Computed values

[r²SCAN] Ti3HfSi8 (space group No. 5), arsenic substitutional on silicon (next to 2 Si and 4 Ti), 1 in 24: lattice parameter a = 3.570 Å, b = 13.91 Å, unit cell dimension c = 7.166 Å, average nearest-neighbor distance at the 6-coordinate dopant site = 2.546 Å, relative change in volume per atom = 0.700 %
[r²SCAN+D3(BJ)] ZrHfS3Se (space group No. 156), bismuth substitutional on sulfur (site 3 of 3), 1 in 12: lattice parameter a = 3.666 Å, unit cell dimension c = 12.29 Å, average nearest-neighbor distance at the 3-coordinate dopant site = 3.011 Å, relative change in volume per atom = 3.103 %
[GGA-PBE] Co2NiSiGe (space group No. 187), iron substitutional on nickel, under +1.5% of biaxial strain in the (0001) plane (on the ordered crystal's own axes), 1 in 6: lattice parameter a = 3.846 Å, unit cell dimension c = 4.901 Å, average nearest-neighbor distance at the 11-coordinate dopant site = 2.446 Å, relative change in volume per atom = -0.755 %
[rev-vdW-DF2] WMoS4 (space group No. 187), under -1% of biaxial strain in the (0001) plane: lattice parameter a = 3.119 Å, unit cell dimension c = 12.45 Å
[GGA-PBEsol] GeSi7 (space group No. 6), indium substitutional on germanium (site 2 of 2), 1 in 4: lattice parameter a = 7.777 Å, b = 3.852 Å, unit cell dimension c = 11.03 Å, average nearest-neighbor distance at the 4-coordinate dopant site = 2.533 Å, relative change in volume per atom = 1.423 %
[r²SCAN] sulvanite-type Cu3TaSe4 (space group P-43m): lattice parameter a = 5.669 Å [experiment: a = 5.662 Å (powder, X-ray diffraction)]
[GGA-PBEsol] ilmenite-type MnGeO3 (space group R-3): lattice parameter a = 5.010 Å, unit cell dimension c = 14.31 Å [experiment: a = 5.015, c = 14.331 Å (ilmenite)]
[GGA-PBEsol] CaCl2 (space group No. 225): lattice parameter a = 6.619 Å, ρ = 2.542 g/cm^3, average nearest-neighbor distance ⟨dNN⟩ = 2.866 Å, smallest interatomic separation = 2.866 Å [experiment: CaCl2 (hydrophilite, Pnnm): density 2.15 g/cm³]
[r²SCAN] LuAu2In (space group Fm-3m), Al substituting for In, 1 in 8: lattice parameter a = 6.849 Å, average nearest-neighbor distance at the 8-coordinate dopant site = 2.792 Å, relative change in volume per atom = -0.895 %
[GGA-PBEsol] CoRuTaTi (space group No. 99): lattice parameter a = 3.039 Å, unit cell dimension c = 6.103 Å
[GGA-PBE] TiZrO4 (space group No. 119), hafnium substitutional on zirconium, 1 in 5: lattice parameter a = 3.918 Å, unit cell dimension c = 10.24 Å, average nearest-neighbor distance at the 6-coordinate dopant site = 2.073 Å, relative change in volume per atom = -0.303 %
[GGA-PBEsol] Pt2AgZn (space group Pmmm), under +1% of biaxial strain in the (100) plane ({100} on the underlying tetragonal axes): lattice parameter a = 2.796 Å, b = 3.705 Å, unit cell dimension c = 5.815 Å
[GGA-PBEsol] MoWSe4, nanosheet: lattice parameter a = 3.268 Å, b = 5.660 Å, average nearest-neighbor distance ⟨dNN⟩ = 2.517 Å, height difference Δz between the highest and lowest atoms = 3.338 Å, average nearest-neighbor distance around Mo (CN = 6) = 2.517 Å
[GGA-PBEsol] NaHF2 (space group No. 166): lattice parameter a = 3.487 Å, unit cell dimension c = 13.77 Å [experiment: a = 3.474, c = 13.75 Å (diffraction)]
[GGA-PBEsol] Sn2Ge5Si (space group No. 156), indium substitutional on tin (next to 3 Ge and 1 Si), 1 in 8: lattice parameter a = 4.133 Å, unit cell dimension c = 13.65 Å, average nearest-neighbor distance at the 4-coordinate dopant site = 2.570 Å, relative change in volume per atom = -0.238 %
[r²SCAN] pyrite-type RuS2 (space group Pa-3): lattice parameter a = 5.630 Å [experiment: a = 5.6 Å (pyrite, 298 K, X-ray diffraction)]
[r²SCAN] ZrTiSi4 (space group Amm2), Ge substituting for Si (site 4 of 4), 1 in 20: lattice parameter a = 3.615 Å, b = 3.613 Å, unit cell dimension c = 14.30 Å, average nearest-neighbor distance at the 10-coordinate dopant site = 2.776 Å, relative change in volume per atom = 0.548 %
[GGA-PBE] Ge15Si (space group No. 6), phosphorus substitutional on germanium (site 7 of 15), 6.67% P: lattice parameter a = 7.021 Å, b = 4.086 Å, unit cell dimension c = 13.17 Å, average nearest-neighbor distance at the 4-coordinate dopant site = 2.455 Å, relative change in volume per atom = -0.456 %
[GGA-PBEsol] ZrN (space group No. 63), carbon substitutional on nitrogen, under -1.5% of biaxial strain in the (11-20) plane, 12.5% C: lattice parameter a = 3.212 Å, b = 5.400 Å, unit cell dimension c = 5.360 Å, average nearest-neighbor distance at the 6-coordinate dopant site = 2.265 Å, relative change in volume per atom = 0.578 %
[GGA-PBEsol] vacancy-ordered double perovskite PtCs2I6, indium substitutional on platinum, 1 in 4: lattice parameter a = 11.30 Å, average nearest-neighbor distance at the 6-coordinate dopant site = 2.918 Å, relative change in volume per atom = 0.314 %
[GGA-PBE] GeSi2O6 (space group No. 5), hydrogen substitutional on oxygen (site 2 of 3), 4.17% H: lattice parameter a = 8.925 Å, b = 5.008 Å, unit cell dimension c = 5.615 Å, average nearest-neighbor distance at the 2-coordinate dopant site = 1.845 Å, relative change in volume per atom = 2.018 %
[GGA-PBE] Ga4P3N (space group P-43m), Se substituting for N, 1 in 4: lattice parameter a = 5.348 Å, average nearest-neighbor distance at the 4-coordinate dopant site = 2.604 Å, relative change in volume per atom = 4.676 %
[r²SCAN] Sn3GeO8 (space group No. 12), indium substitutional on tin (site 1 of 2), 1 in 12: lattice parameter a = 9.332 Å, b = 6.255 Å, unit cell dimension c = 4.704 Å, average nearest-neighbor distance at the 6-coordinate dopant site = 2.129 Å, relative change in volume per atom = 0.794 %
[GGA-PBE] Bi2SrO4, nanosheet: lattice parameter a = 4.365 Å, b = 6.542 Å, average nearest-neighbor distance ⟨dNN⟩ = 2.143 Å, height difference Δz between the highest and lowest atoms = 6.450 Å, average nearest-neighbor distance around Sr (CN = 7) = 2.660 Å
[PBE+D3(BJ)] 2H-TaS2, bismuth substitutional on sulfur, 1 in 16: lattice parameter a = 3.281 Å, unit cell dimension c = 12.13 Å, average nearest-neighbor distance at the 3-coordinate dopant site = 3.008 Å, relative change in volume per atom = 2.150 %
[GGA-PBEsol] RbSn2AsBr2 (space group P-6m2): lattice parameter a = 4.204 Å, unit cell dimension c = 12.20 Å
[GGA-PBEsol] GaInSb2 (space group No. 8), selenium substitutional on antimony (next to 1 Ga and 3 In), under +2% of biaxial strain in the (11-20) plane ({110} on the underlying cubic axes), 1 in 18: lattice parameter a = 7.889 Å, b = 4.396 Å, unit cell dimension c = 7.911 Å, average nearest-neighbor distance at the 4-coordinate dopant site = 2.736 Å, relative change in volume per atom = -0.297 %
[GGA-PBE] Ti (space group Fm-3m): lattice parameter a = 4.105 Å, ρ = 4.596 g/cm^3, average nearest-neighbor distance ⟨dNN⟩ = 2.903 Å, average nearest-neighbor distance around Ti (CN = 12) = 2.903 Å [experiment: Ti (P63/mmc): density 4540 kg/m³, or 4.54 g/cm³ (at STP); Ti (fcc, Fm-3m): a = 4.116 Å (film, nanostructure, nanocrystalline, ECR plasma sputtered on NaCl, X-ray and electron diffraction)]
[GGA-PBE] TiTaAl6 (space group P4/mmm): lattice parameter a = 3.844 Å, unit cell dimension c = 8.616 Å
[GGA-PBEsol] L12 Pt3Fe: lattice parameter a = 3.855 Å, ρ = 18.59 g/cm^3, average nearest-neighbor distance ⟨dNN⟩ = 2.726 Å, average nearest-neighbor distance around Pt (CN = 12) = 2.726 Å [experiment: a = 3.88 Å (L1_2), density 18.42 g/cm³ (isoferroplatinum, calculated from X-ray cell)]
[GGA-PBEsol] Al2GaInO6 (space group No. 8), zinc substitutional on aluminum (site 2 of 2), 1 in 6: lattice parameter a = 12.52 Å, b = 3.104 Å, unit cell dimension c = 5.836 Å, average nearest-neighbor distance at the 4-coordinate dopant site = 1.919 Å, relative change in volume per atom = 1.336 %
[GGA-PBE] GaInAl2P3As (space group No. 8), magnesium substitutional on aluminum (next to 2 As and 2 P), 1 in 12: lattice parameter a = 13.38 Å, b = 4.005 Å, unit cell dimension c = 6.952 Å, average nearest-neighbor distance at the 4-coordinate dopant site = 2.518 Å, relative change in volume per atom = 0.597 %